Calculated properties

monoclinic aluminum niobate in C2/m, monoclinic
functional: DFT-LDA
volume: 11.5 Å³ per atom

InN (indium nitride), +1.2% equibiaxial strain in (0001)
functional: SCAN
volume: 15.7 Å³ per atom
experiment: unstrained InN (P63mc): volume = 15.39 Å³/atom (diffraction)

LiLu₄AlS₈ in F4̄3m, cubic
functional: PBE+rVV10L
volume: 22.5 Å³ per atom

ZrWMo2N4 in P2/m, +2% biaxial strain in the (010) plane
functional: GGA-PBEsol
volume: 10.6 Å³ per atom

ordered Ta₀.₅Nb₀.₅Sb in Imm2, orthorhombic, -0.8% equibiaxial strain in (100)
functional: PET-OMAD-S (machine-learned potential)
volume: 20.6 Å³ per atom

Li₂TaNbO₆ in R3, rhombohedral, +0.8% equibiaxial strain in (0001)
functional: LAK
volume: 11.0 Å³ per atom

ordered MoS₁.₂₅Se₀.₇₅ in P3m1, trigonal, +1% equibiaxial strain in (0001)
functional: r2SCAN+D3(BJ)
volume: 19.1 Å³ per atom

MgHfO₃ (magnesium hafnate) in Pm3̄m, cubic
functional: CHGNet 0.3.0 (machine-learned potential)
volume: 13.5 Å³ per atom